## Hf5MnSb3 in P63/mcm
r2SCAN meta-GGA results
maximum atomic magnetic moment μ_max: 2.65 μB
net magnetization: 0.11 T
absolute DOS spin polarization at E_F: 14 %
ferromagnetic stabilization energy relative to the lowest competing magnetic order: 32 meV per magnetic atom

## nickel zinc aluminum germanide Ni₄Zn₂AlGe in #166
r2SCAN meta-GGA results
bulk modulus B_0: 167 GPa

## TaMo3Au2 in P21/m
r2SCAN meta-GGA results
calculated E_g: 0.0 eV

## Th5Bi3 in P63/mcm, (11-20) surface
r²SCAN+rVV10 results
surface energy σ: 1.2 J/m2

## intermetallic Lu₂CuAl₃(11-23) slab in #166
r2SCAN meta-GGA results
work function: 3.7 eV

## zirconium tin oxide ZrSnO₃ in #14
r2SCAN meta-GGA results
D_calc: 5.37 g cm⁻³
decomposition energy (negative if stable): 62 meV atom⁻¹
cohesive energy E_c: 6.24 eV atom⁻¹

## AgZnBeAlTe₄ in #7, carriers: holes
HSE06 with spin-orbit coupling where it matters, averaged at 300 K, over all directions results
direction-averaged hole mass from HSE06: 0.52 m_e

## Li₃SbSe₄ in #33
HSE06 hybrid DFT results
calculated minimum direct energy gap: 2.34 eV
calculated band gap with SOC: 2.21 eV

## intermetallic Sr₂Y₂Cu₅Al in #160
r2SCAN meta-GGA results
net spin moment: 0.0 μB per atom

## MgBeAl₂Si₂N₆ in #8
HSE06 hybrid DFT results
calculated E_g: 6.0 eV

## tetragonal As₂O₅(100) slab, another cut
r²SCAN+rVV10 results
surface energy σ: 1.0 J/m2

## copper manganese selenide Cu₅MnSe₄ in #74, (100) surface
r2SCAN meta-GGA results
surface energy σ: 0.4 J/m2

## Co2VF6 in P42/mnm, neutral Co vacancy
r²SCAN+U results
net magnetic moment of the vacancy supercell relative to the pristine supercell: 2.45 μB

## marcasite-type OsTe₂
r²SCAN+rVV10 results
volume per atom: 23 Å^3/atom
experimental value: OsTe2 (Pa-3): volume = 21.81 Å³/atom (diffraction)

## Te₂O₅ in #4
HSE06 hybrid DFT results
E_f: -0.9 eV atom⁻¹

## Li₃B₃C₂₀ in #223
r2SCAN meta-GGA results
volume per atom: 6 Å^3/atom

## Li₆O₂Te in #59
HSE06 hybrid DFT results
E_f: -1.5 eV atom⁻¹

## TaCu4 in I4/m
r2SCAN meta-GGA results
D_calc: 11.30 g cm⁻³
decomposition energy (negative if stable): 132 meV atom⁻¹
electronic density of states at the Fermi level N(E_F): 0.55 per eV per atom

## Ir9(NH3)2(AsS)9 in P21
rev-vdW-DF2 results
calculated smallest direct bandgap minus fundamental bandgap of an isolated layer: 0.29 eV
isolated-layer ionization energy IE (work function if metallic): 1.96 eV
vacuum-level shift from one side of a freestanding layer to the other: 0.00 eV
calculated band gap increase from bulk to freestanding monolayer: -0.37 eV
net magnetic moment per unit area of a freestanding monolayer: 0 μB per nm²

## CuMgSe₄O₁₀ in #2
r²SCAN+U+rVV10 results
maximum atomic magnetic moment μ_max: 0.68 μB
net magnetization: 0.00 T
ferromagnetic stabilization energy relative to the lowest competing magnetic order: -2 meV per magnetic atom

## potassium copper sulfide KCuS in #62
HSE06 hybrid DFT results
calculated minimum direct energy gap: 3.00 eV

## scandium hafnium lead nitride ScHf₂Pb₂N₂ in #164
r2SCAN meta-GGA results
volume per atom: 19 Å^3/atom

## lead zinc oxide PbZn₂O₄ in #65
r2SCAN meta-GGA results
bulk modulus B_0: 148 GPa

## cesium scandium telluride CsScTe₂ in #164
r²SCAN+rVV10 results
volume per atom: 36 Å^3/atom